Computed values

According to PBEsol, substitutional O on the N site (O_N) (next to 3 V) in Ga3N8V3 in P-6 (1 in 16) (remark: doubtful) has a density of states within about 0.4 eV of the Fermi level of 0.252 states/eV per atom. At the PBEsol level, C4Hf2MoTi in C2/m shows a lattice constant a of 10.45 Å, a lattice constant b of 3.148 Å, a lattice constant c of 5.453 Å, a density of 10.32 g/cm³, a mean distance to the nearest neighbour of 2.202 Å and a β of the conventional cell of 100.1 °. At the PBE+D3(BJ) level, a 2D sheet of S2Se2TaW in Pm (1 layer) shows an energy of formation of -0.76 eV per atom. At the WC level, a neutral O interstitial (O_i) in spinel nickel chromite in Fd-3m (28-atom cell) shows a density of states within about 0.4 eV of the Fermi level of 0.446 states/eV per atom, a spin polarisation near the Fermi level of 86.71 %, a net spin moment of the cell of 14 μB and a largest spin moment on one atom of 2.638 μB. At the LDA level, substitutional Sb on the Te site (Sb_Te) in manganese telluride in P63/mmc (1 in 16) shows a density of states within about 0.4 eV of the Fermi level of 1.228 states/eV per atom and a spin polarisation near the Fermi level of -31.45 %. According to PBEsol, CaPd2Ge2 in I4/mmm has a volume of 18.4 Å³ per atom. At the PBE level, an Al4Ba(100) slab in I4/mmm (6.8 Å film) shows a work function of 3.62 eV. At the WC level, ordered Sn0.25Ge0.75O2 in C2 (remark: doubtful: it includes the strain energy of another functional's geometry) shows an energy of formation of -1.54 eV per atom. According to SevenNet-l3i5 (machine-learned potential), Au2In3Sn in R-3m has a volume of 25.3 Å³ per atom. According to PBE0@PBE, an AsLiSe2(010) slab in Cc (13.5 Å film) has a computed band gap of 1.73 eV. Measurements on bulk AsLiSe2 (Cc) find a band gap of 1.11 eV (powder). At the PBE level, an ordered Sc0.8In0.2N(010) slab in Immm (4.6 Å film) shows a surface energy of 1.00 J/m². According to vdW-DF-C09, substitutional P on the S site (P_S) (next to 3 Nb) in NbS2Se2W in P3m1 (1 in 8) (remark: doubtful: it includes the strain energy of another functional's geometry) has a substitution energy of 2.12 eV. According to PBEsol, a C3Ta2Zr(100) slab in P21/m (16.6 Å film) has a work function of 3.56 eV. At the PBE level, an As2Co2La(101) slab in I4/mmm (3.8 Å film) shows a net moment of 0.19 μB per atom. At the SevenNet-l3i5 (machine-learned potential) level, a neutral Si-on-Ge antisite defect (Si_Ge) (site 5 of 5) in ordered Si0.5Ge0.5 in Imm2 (30-atom cell, Si-rich) shows a defect formation energy of 0.07 eV. According to PET-OMAD-S (machine-learned potential), substitutional W on the Nb site (W_Nb) (6-fold site) in B2Nb3 in P4/mbm (1 in 18) has a substitution energy of 0.53 eV. At the LDA level, an Al2NiTa(100) slab in I-4m2 (7.5 Å film) shows a work function of 4.31 eV. At the vdW-DF-C09 level, substitutional vanadium on the Mo site (next to 3 S and 3 Se) in ordered W0.5Mo0.5S1.75Se0.25 in P3m1 (16.7% V) (remark: doubtful) shows a net spin moment of the cell of 0.204 μB and a largest spin moment on one atom of 0.097 μB. According to PBE, LaAgPbSb in P4/nmm has a lattice constant a of 4.667 Å and a lattice constant c of 10.12 Å. At the PET-OMAD-S (machine-learned potential) level, the (110) surface of WGeSi in I4mm (9.2 Å film) shows a surface energy of 1.95 J/m². According to PBEsol, Ag2InSn in P4/mmm has a lattice constant a of 4.382 Å and a lattice constant c of 4.240 Å. According to PBEsol, hexagonal magnesium diboride (remark: doubtful: it includes the strain energy of another functional's geometry) has an energy of formation of -0.14 eV per atom. Experimentally, it has a formation enthalpy of -13.3 kcal/mol, or -0.192 eV/atom (298 K). According to r2SCAN+D3(BJ), In2SeS in P3m1 has a computed smallest direct gap of 0.909 eV. At the r2SCAN level, substitutional S on the Cl site (S_Cl) in matlockite-type BaClF in P4/nmm (1 in 8) shows a net spin moment of the cell of 0.999 μB and a largest spin moment on one atom of 0.515 μB.